{"formula": "AlSiTe", "sg": "R-3m, no. 166", "case": "sheared by +1.5% between the [1-100] and [0001] axes", "xc": "r²SCANh", "calculated E_g [eV]": 1.55}
{"formula": "Hg2WMoN4", "sg": "P-6m2", "xc": "SCAN", "average DOS within approximately ±0.2 eV of the Fermi level [states/eV per atom]": 0.406}
{"formula": "NaYSeTe", "sg": "I212121, no. 24", "case": "+1.6% equibiaxial strain in (001), other strain components zero", "xc": "r²SCAN", "ε_s": 10.4}
{"formula": "Rh2In3", "sg": "P-3m1, no. 164", "case": "under uniaxial strain of -2.4% in the [0001] direction", "xc": "HSE", "cell volume per atom [Å³/atom]": 18.9}
{"formula": "In2PAs", "sg": "R-3m, no. 166", "xc": "GGA-PBEsol", "K_0 [GPa]": 55}
{"formula": "SrAuO2", "sg": "C2/m, no. 12", "xc": "HSE", "density [g/cm³]": 8.261, "mean nearest-neighbour (NN) spacing [Å]": 2.157, "lattice parameter a [Å]": 7.086, "lattice parameter b [Å]": 9.871, "lattice parameter c [Å]": 3.639, "β (conventional cell) [deg]": 90.04}
{"formula": "SrCdIn2Ge", "sg": "I4mm", "xc": "SevenNet-l3i5 (machine-learned potential)", "remark": "doubtful: it relaxed to a cell whose proportions differ from the given one's by over 8%", "K_0 [GPa]": 34}
{"formula": "LaY2Ga", "sg": "P4/mmm", "xc": "PET-MAD-S 1.6 (machine-learned potential)", "E_f [eV atom⁻¹]": -0.36}
{"formula": "Na2Li2BaP2", "sg": "R-3m, no. 166", "xc": "HSE", "elastic constant C13 [GPa]": 16.49, "elastic constant C33 [GPa]": 64.25, "elastic constant C44 [GPa]": 25.31, "ν_VRH": 0.196, "speed of sound (longitudinal, polycrystalline) [km s⁻¹]": 5.146, "polycrystalline shear wave velocity [km s⁻¹]": 3.166}
{"formula": "Cu2TlAlSe4", "sg": "I-4, no. 82", "xc": "HSE", "calculated E_g [eV]": 0.85}
{"formula": "V3NbC2N2", "sg": "Pmm2, no. 25", "xc": "GGA-PBEsol", "calculated E_g [eV]": 0.00}
{"formula": "Ti2C", "sg": "P-3m1", "xc": "GGA-PBEsol", "300 K lattice-scattering resistivity in the basal plane [micro-ohm cm]": 17.77, "phonon contribution to the c-axis resistivity at 300 K [micro-ohm cm]": 38.32, "electron-phonon coupling parameter": 0.243, "mean free path l_e of conduction electrons at 300 K [nm]": 7.243}
{"formula": "Na2PbSnCl6", "sg": "R3", "xc": "GGA-PBEsol", "remark": "doubtful", "CBM effective mass [m_0]": 1.02}
{"formula": "Rb2TeCl6", "sg": "I4/m, no. 87", "xc": "r²SCAN+D3(BJ)-ATM", "mean high-frequency relative permittivity": 3.162, "mean long-wavelength refractive index": 1.778, "birefringence Δn (n_e − n_o)": 0.000, "expt.": "Rb2TeCl6 (Fm-3m): refractive index 1.867 (powder, at 589 nm, grain immersion in white light)"}
{"formula": "MoTe2", "sg": "Pnnm, no. 58", "xc": "GGA-PBEsol", "cell volume per atom [Å³/atom]": 23.1, "expt.": "MoTe2 (P63/mmc): volume 24.96 Å³/atom (diffraction)"}
{"formula": "Rb2Na2HfTe4", "sg": "C222, no. 21", "xc": "MS0", "cell volume per atom [Å³/atom]": 42.8}
{"formula": "InGa2B2As5", "sg": "Imm2", "xc": "PET-MAD-S 1.6 (machine-learned potential)", "speed of sound (longitudinal, polycrystalline) [km s⁻¹]": 5.297, "polycrystalline shear wave velocity [km s⁻¹]": 3.146, "elastic Debye temperature θ_D [K]": 384.8}
{"formula": "Nb2Cu3", "sg": "Immm", "xc": "r²SCAN", "average DOS within approximately ±0.2 eV of the Fermi level [states/eV per atom]": 0.694}
{"formula": "Ga3AlSbAs3", "sg": "Pmm2", "xc": "vdW-DF3-opt1", "remark": "doubtful: it includes the strain energy of another functional's geometry", "E_f [eV atom⁻¹]": -0.29}
{"formula": "LaLuNb2O8", "sg": "I-4, no. 82", "xc": "SevenNet-0+D3(BJ) (machine-learned potential)", "E_f [eV atom⁻¹]": -3.17}
{"formula": "InCdGaF6", "sg": "P312, no. 149", "case": "+3.6% equibiaxial strain in (0001), other strain components zero", "xc": "HSE", "calculated lowest direct band-gap energy E_dir [eV]": 4.123}
{"formula": "MoNi3Al2", "sg": "P4/mmm, no. 123", "xc": "r²SCAN", "average DOS within approximately ±0.4 eV of the Fermi level [states/eV per atom]": 0.655}
{"formula": "Na2SiGeH6", "sg": "Pm, no. 6", "xc": "MACE-MPA-0+D3(BJ) (machine-learned potential)", "E_f [eV atom⁻¹]": -0.13}
{"formula": "MnSe", "sg": "R-3m, no. 166", "xc": "N12", "cell volume per atom [Å³/atom]": 17.8, "expt.": "MnSe (P63mc): volume 24.70 Å³/atom (diffraction)"}
{"formula": "V2GeO", "sg": "R3m", "xc": "r²SCAN", "remark": "without LO-TO splitting", "maximum zone-center phonon frequency (no LO-TO splitting) [cm-1]": 506}
{"formula": "TiNiIn5", "sg": "P4/mmm", "xc": "HSE", "average DOS within approximately ±0.2 eV of the Fermi level [states/eV per atom]": 0.417}
{"formula": "SrMg2TeO6", "sg": "R-3", "case": "at 10 GPa", "xc": "G0W0+BSE", "E_B of the lowest-lying direct exciton [eV]": 1.380, "spectral position of the lowest-energy bright exciton [eV]": 6.484, "refractive index n at 589 nm with electron-hole interaction": 1.791}
{"formula": "Mg2Bi2O7", "sg": "C2/m", "case": "on the lattice of Mg2V2O7", "xc": "r²SCAN", "remark": "doubtful", "mean high-frequency relative permittivity": 4.741, "mean long-wavelength refractive index": 2.177}
{"formula": "MgAg2GeTe4", "sg": "I-42m, no. 121", "xc": "LDA", "E_f [eV atom⁻¹]": -0.18}
{"formula": "Ca4SnAs", "sg": "P4/mmm, no. 123", "xc": "PET-OMat-S (machine-learned potential)", "cell volume per atom [Å³/atom]": 32.4}
{"formula": "Al4TeS5", "sg": "P1, no. 1", "xc": "vdW-DF-cx", "remark": "doubtful: it includes the strain energy of another functional's geometry", "E_mix (ref. Al2Te3 and Al2S3, both Cc) [meV/atom]": 26.95}
{"formula": "Y2Mn4Sn3Si", "sg": "Amm2, no. 38", "xc": "GGA-PBEsol", "remark": "not the ground state", "E_f [eV atom⁻¹]": -0.27}